Computed values

tungsten molybdenum selenide (WMoSe4) (P-6m2, no. 187) (+1% biaxial strain in the (0001) plane) was studied in PET-OMat-S+D3(BJ) (machine-learned potential), where its V/N equals 20 Å3/atom.
tantalum niobium silicide (Ta3Nb3Si4) (Amm2, no. 38) (+1.6% biaxial strain in the (001) plane) was studied in r2SCAN meta-GGA, where its V/N equals 16 Å3/atom.
Within optB88-vdW, WSTe (R3m, no. 160) (+0.5% biaxial strain in the (0001) plane) is found to have a V/N of 22 Å3/atom.
Within DFT (PBE), LuTaS4 (P-4m2) is found to have a V/N of 21 Å3/atom.
Within PET-OMat-S (machine-learned potential), CrTiCN (P4/mmm, no. 123) (-2% uniaxial strain along [100]) (remark: not the ground state) is found to have a V/N of 9 Å3/atom.
indium scandium nitride (InSc2N3) (P-3m1, no. 164) was studied in MACE-MPA-0 (machine-learned potential), where its V/N equals 12 Å3/atom.
rubidium silicofluoride (Fm-3m, no. 225) (+1% uniaxial strain along [111]) was studied in WC, where its V/N equals 17 Å3/atom.
Within PET-OMAD-S (machine-learned potential), hafnium zirconium titanium silicide (HfZrTi2Si8) (Cm, no. 8) (-0.5% biaxial strain in the (001) plane) is found to have a V/N of 15 Å3/atom.
indium gallium aluminum arsenide (In2GaAl3As6) (Cm, no. 8) (-1% biaxial strain in the (010) plane) was studied in SevenNet-l3i5 (machine-learned potential), where its V/N equals 25 Å3/atom.
Within DFT-LDA, CuPt-ordered In2PAs is found to have a V/N of 26 Å3/atom.
scandium indium gallium oxide (ScInGa2O6) (Cm, no. 8) was studied in MACE-MPA-0 (machine-learned potential), where its V/N equals 12 Å3/atom.
Within r2SCAN meta-GGA, VCuBr2F (P2/m, no. 10) is found to have a V/N of 20 Å3/atom.
Within MACE-MPA-0 (machine-learned potential), tungsten vanadium oxide (WVO4) (Cmmm, no. 65) (+1.2% uniaxial strain along [100]) (remark: doubtful: it relaxed to a cell whose proportions differ from the given one's by over 8%) is found to have a V/N of 12 Å3/atom.
Ge2ZrTiO6 (P4/mmm, no. 123) (at 8 GPa) was studied in DFT (PBEsol), where its V/N equals 12 Å3/atom.
cadmium zinc telluride (CdZnTe2) (P3m1, no. 156) was studied in r2SCAN meta-GGA, where its V/N equals 32 Å3/atom.
ZrGeTe (P4/nmm) (+2.4% uniaxial strain along [001]) was studied in PBE+D3(BJ), where its V/N equals 21 Å3/atom. In the lab, unstrained ZrGeTe (P4/nmm) shows a volume of 21.42 Å³/atom (diffraction).
Ge3Si3N8 (Imm2, no. 44) was studied in PET-MAD-S 1.6 (machine-learned potential), where its V/N equals 9 Å3/atom.
SiGe11 (P3m1) was studied in DFT (PBE), where its V/N equals 24 Å3/atom.
Within GFN1-xTB (tight binding), rutile titanium(IV) oxide is found to have a V/N of 9 Å3/atom. In the lab, it shows a volume of 10.41 Å³/atom (diffraction).
the W-Fe-Al compound WFe2Al (Fm-3m, no. 225) was studied in MACE-MPA-0 (machine-learned potential) (remark: not the ground state), where its V/N equals 12 Å3/atom.
lead titanium tantalum oxide (Pb2TiTaO6) (P4/mmm, no. 123) was studied in DFT-LDA, where its V/N equals 12 Å3/atom.
Within PBE+D3, gallium indium aluminum phosphide (Ga2InAlP4) (P3m1, no. 156) is found to have a V/N of 22 Å3/atom.
yttrium gallium nitride (Y3GaN4) (R-3m, no. 166) was studied in DFT (PBEsol), where its V/N equals 13 Å3/atom.
the Ru-Mo-Pd compound RuMo2Pd (P4/mmm, no. 123) was studied in DFT (PBEsol), where its V/N equals 15 Å3/atom.